* Al$_{4}$C$_{2}$Ge in R3m: rev-vdW-DF2 electronic density of states near the Fermi level (within about 0.2 eV) 0.260 states/eV per atom
* platinum: DFT-LDA electronic density of states near the Fermi level (within about 0.2 eV) 1.738 states/eV per atom, average band velocity magnitude at E$_{F}$ 4.406 10⁵ m/s, arithmetic mean of the Voigt and Reuss shear moduli 69.85 GPa, Hill-averaged Young's modulus 194.6 GPa, C11 373.6 GPa, C12 267.5 GPa; vs measured: shear modulus 60.8 GPa (293 K), Young's modulus 170 GPa (polycrystal, wire), C11 346.7 GPa (fcc, 298 K), C12 245.8 GPa (single crystal, 300 K, inelastic X-ray scattering)
* FeNiGe in P63/mmc: DFT (PBE) electronic density of states near the Fermi level (within about 0.2 eV) 1.014 states/eV per atom, spin polarization P close to the Fermi level -56.64 %, largest atomic spin magnetic moment 2.300 μB
* LaNbS4 in Cm, at 1.5 GPa: PBE+D3(BJ) electronic density of states near the Fermi level (within about 0.2 eV) 0.555 states/eV per atom
* LuGe$_{2}$ in Cmmm, +2% biaxial strain in (100), no Poisson relaxation: DFT (PBEsol) electronic density of states near the Fermi level (within about 0.2 eV) 0.361 states/eV per atom, E$_{strain}$ 8.362 meV/atom, mean in-plane stress σ$_{∥}$ (positive = tensile) 3.309 GPa
* Ti$_{2}$ZrHf$_{2}$N$_{5}$ in I4/mmm, biaxial ε$_{∥}$ = -0.75%, (001) plane: DFT (PBE) electronic density of states near the Fermi level (within about 0.2 eV) 0.383 states/eV per atom
* NbCsS$_{3}$ in Pm$\bar{3}$m: rSCAN electronic density of states near the Fermi level (within about 0.2 eV) 0.370 states/eV per atom
* CdCrSTe in P3m1, uniaxial strain ε = +0.5% along [1$\bar{1}$00]: DFT (PBE) electronic density of states near the Fermi level (within about 0.2 eV) 0.489 states/eV per atom, average band velocity magnitude at E$_{F}$ 3.643 10⁵ m/s, spin polarization P close to the Fermi level 11.93 %, largest atomic spin magnetic moment 3.789 μB
* PdCuAl2 in P-3m1: DFT (PBE) electronic density of states near the Fermi level (within about 0.2 eV) 0.463 states/eV per atom, average band velocity magnitude at E$_{F}$ 8.061 10⁵ m/s
* hcp Mg in P63/mmc: DFT (PBE) electronic density of states near the Fermi level (within about 0.2 eV) 0.432 states/eV per atom, Drude plasma energy ħω_p averaged over directions 7.715 eV, Drude plasma frequency for light polarized in the basal plane 7.539 eV, c-axis Drude plasma frequency 8.055 eV, product of resistivity and electron mean free path, averaged over directions 9.527 10⁻¹⁶ Ω m², basal-plane ρλ 9.791 10⁻¹⁶ Ω m²
* ruthenium: DFT (PBEsol) electronic density of states near the Fermi level (within about 0.2 eV) 0.767 states/eV per atom, average band velocity magnitude at E$_{F}$ 6.976 10⁵ m/s
* Ga$_{2}$NSb in P3m1: DFT (PBE) electronic density of states near the Fermi level (within about 0.2 eV) 0.346 states/eV per atom
* Pt2InBi in Pmn21: r2SCAN meta-GGA electronic density of states near the Fermi level (within about 0.2 eV) 0.455 states/eV per atom
* TiRh3Al6 in Amm2, at 5 GPa: DFT (PBEsol) electronic density of states near the Fermi level (within about 0.2 eV) 0.566 states/eV per atom
* NbTaP$_{2}$ in P$\bar{3}$m1: r²SCAN+rVV10 electronic density of states near the Fermi level (within about 0.2 eV) 0.474 states/eV per atom
* PbSi$_{4}$Ge$_{5}$ in I$\bar{4}$m2, biaxial ε$_{∥}$ = -1%, (001) plane: DFT (PBE) electronic density of states near the Fermi level (within about 0.2 eV) 0.086 states/eV per atom, E$_{strain}$ 1.834 meV/atom, mean in-plane stress σ$_{∥}$ (positive = tensile) -1.212 GPa
* TaNbRu5Ir in Pmm2: PW91 electronic density of states near the Fermi level (within about 0.2 eV) 1.083 states/eV per atom
* WNbO$_{5}$ in I4mm, at p = 8 GPa: r2SCAN meta-GGA electronic density of states near the Fermi level (within about 0.2 eV) 0.256 states/eV per atom
* niobium nitride in P6$_{3}$/mmc, lattice parameters set to HfN values: SCAN electronic density of states near the Fermi level (within about 0.2 eV) 0.259 states/eV per atom
* Cd$_{2}$SSe in R$\bar{3}$m: revTPSS (remark: doubtful) electronic density of states near the Fermi level (within about 0.2 eV) 0.055 states/eV per atom
* La2RuAlO6 in P4/mmm, at 3 GPa: r²SCAN+rVV10 electronic density of states near the Fermi level (within about 0.2 eV) 0.164 states/eV per atom, spin polarization P close to the Fermi level -84.39 %
* SnVS$_{4}$, isolated sheet, lattice parameters set to NbSnS$_{4}$ values: DFT (PBEsol) electronic density of states near the Fermi level (within about 0.2 eV) 0.425 states/eV per atom, spin polarization P close to the Fermi level 57.13 %, largest atomic spin magnetic moment 0.619 μB
* Ge$_{5}$C$_{3}$ in Cm, biaxial ε$_{∥}$ = +1.5%, (001) plane: GFN1-xTB (tight binding) electronic density of states near the Fermi level (within about 0.2 eV) 0.144 states/eV per atom, E$_{strain}$ 2.483 meV/atom, mean in-plane stress σ$_{∥}$ (positive = tensile) 1.854 GPa
* fluorite-type ScH2 in Fm-3m, +3% biaxial strain in the (001) plane: r2SCAN meta-GGA electronic density of states near the Fermi level (within about 0.2 eV) 0.235 states/eV per atom, average band velocity magnitude at E$_{F}$ 5.721 10⁵ m/s, E$_{strain}$ 9.479 meV/atom, mean in-plane stress σ$_{∥}$ (positive = tensile) 5.501 GPa
* TiCr3Al2C2 in P3m1, +1.12% shear strain between [1-100] and [11-20]: DFT (PBEsol) electronic density of states near the Fermi level (within about 0.2 eV) 0.596 states/eV per atom, E$_{strain}$ 0.623 meV/atom, σ$_{shear}$ 1.555 GPa
* Al$_{3}$Co in R$\bar{3}$m: DFT (PBEsol) electronic density of states near the Fermi level (within about 0.2 eV) 0.501 states/eV per atom, average band velocity magnitude at E$_{F}$ 5.013 10⁵ m/s, spin polarization P close to the Fermi level -20.07 %, largest atomic spin magnetic moment 0.501 μB
* PbSi$_{2}$ in P3m1, lattice parameters set to SnSi$_{2}$ values: DFT (PBE) electronic density of states near the Fermi level (within about 0.2 eV) 0.102 states/eV per atom, arithmetic mean of the Voigt and Reuss shear moduli 32.17 GPa, Hill-averaged Young's modulus 83.40 GPa, C11 112.2 GPa, C12 47.01 GPa, C13 41.81 GPa
* NiAgAl2 in R3m, +3% biaxial strain in the (0001) plane: DFT (PBEsol) electronic density of states near the Fermi level (within about 0.2 eV) 0.515 states/eV per atom, average band velocity magnitude at E$_{F}$ 5.313 10⁵ m/s, mean in-plane stress σ$_{∥}$ (positive = tensile) 5.077 GPa
* aluminum: DFT (PBEsol) electronic density of states near the Fermi level (within about 0.2 eV) 0.384 states/eV per atom, average band velocity magnitude at E$_{F}$ 14.91 10⁵ m/s, melting point 997.9 K; vs measured: melting point 932 K (fcc)
* fcc iron in Fm$\bar{3}$m: DFT (PBE) (remark: not the ground state) electronic density of states near the Fermi level (within about 0.2 eV) 1.490 states/eV per atom, average band velocity magnitude at E$_{F}$ 3.716 10⁵ m/s, spin polarization P close to the Fermi level 18.84 %, arithmetic mean of the Voigt and Reuss shear moduli 137.8 GPa, Hill-averaged Young's modulus 337.7 GPa, C11 328.9 GPa; vs measured: Young's modulus 120 GPa (austenite (fcc), 1185 K, dynamic technique), C11 154 GPa (fcc, 1428 K); Fe (α, Im-3m): shear modulus 82 GPa (293 K)
* SnAlSr in P$\bar{6}$m2, lattice parameters set to SrAlGe values: r2SCAN meta-GGA electronic density of states near the Fermi level (within about 0.2 eV) 0.361 states/eV per atom, average band velocity magnitude at E$_{F}$ 6.438 10⁵ m/s
* PbRu2SnO6 in P4/mmm, at 8 GPa: DFT (PBEsol) (remark: doubtful: the k-mesh, or the interpolation on it, may be too coarse) electronic density of states near the Fermi level (within about 0.2 eV) 0.911 states/eV per atom